Relaxed structures from a DFT study of CdTe (F-43m) with Br on 3.12% of the Te sites (4.5×10²⁰ cm⁻³); periodic array of neutral dopants, at the undoped r2SCAN+rVV10 lattice

They can include metastable forms, forms that only their symmetry keeps from distorting, and reference structures, such as a clean host or a free molecule. Many lattices were held, and may come from another functional.

A doped cell (1 Br, 32 Cd and 31 Te atoms), relaxed in r2SCAN on the undoped crystal's lattice:
64
Lattice="13.0339 0 0 0 13.0339 0 0 0 13.0339" pbc="T T T"
Cd 3.265 3.265 0.021
Cd 6.52 6.52 0
Cd 9.776 9.775 0.001
Cd 13.03 13.031 0.021
Te 1.63 1.631 1.628
Te 8.15 1.631 1.628
Te 4.892 4.892 1.636
Te 11.403 4.892 1.62
Te 1.631 8.148 1.628
Te 8.147 8.148 1.629
Te 4.893 11.404 1.62
Te 11.403 11.403 1.636
Cd 13.031 3.266 3.236
Cd 3.266 13.032 3.236
Cd 9.781 0.008 3.261
Cd 6.517 3.254 3.259
Cd 3.254 6.516 3.26
Cd 9.776 6.52 3.256
Cd 0.009 9.781 3.26
Cd 6.52 9.776 3.256
Te 4.882 1.61 4.894
Te 11.416 1.654 4.896
Te 1.609 4.882 4.894
Te 8.141 4.892 4.884
Te 4.892 8.14 4.884
Te 11.403 8.157 4.884
Te 1.654 11.415 4.895
Te 8.156 11.404 4.884
Cd 3.318 3.318 6.46
Cd 9.755 3.265 6.512
Cd 6.517 6.517 6.522
Cd 13.031 6.541 6.51
Cd 3.265 9.755 6.511
Cd 9.782 9.783 6.523
Cd 6.54 13.032 6.51
Cd 12.984 12.983 6.463
Br 1.637 1.633 8.143
Te 8.148 1.631 8.145
Te 11.416 4.881 8.122
Te 1.63 8.148 8.146
Te 8.15 8.149 8.145
Te 4.882 11.414 8.122
Te 4.883 4.883 8.168
Te 11.417 11.417 8.168
Cd 6.541 3.265 9.779
Cd 12.985 3.315 9.827
Cd 3.266 6.542 9.779
Cd 9.781 6.515 9.767
Cd 6.517 9.78 9.767
Cd 13.03 9.755 9.78
Cd 3.318 12.979 9.83
Cd 9.756 13.031 9.78
Te 11.417 1.61 11.393
Te 4.882 1.654 11.396
Te 1.655 4.882 11.395
Te 8.156 4.892 11.406
Te 11.403 8.139 11.407
Te 4.893 8.157 11.407
Te 1.608 11.415 11.395
Te 8.14 11.404 11.406
Cd 6.516 0.008 13.031
Cd 9.782 3.253 13.028
Cd 0.009 6.515 13.03
Cd 3.253 9.781 13.03
